Task: estimate the MACE-MPA-0 (machine-learned potential) result for α-cristobalite GeO2.
Answer: volume 16.1 Å³ per atom
Measurements on GeO2 (P42/mnm) find a volume of 9.20 Å³/atom (diffraction).

Task: estimate the r²SCAN result for a neutral native Si interstitial in orthorhombic zirconium nickel silicide (Zr3Ni4Si4) in No. 71 (33-atom host supercell).
Answer: largest shift of a host atom 1.084 Å

Q: What does LDA give for CaLaO4 in Cm?
A: The density of states within about 0.2 eV of the Fermi level is 0.993 states/eV per atom.

Q: What does LDA give for the (010) surface of SrBiO2Br in P21/m (10.6 Å film) (remark: doubtful: it includes the strain energy of another functional's geometry)?
A: The surface energy is 0.69 J/m².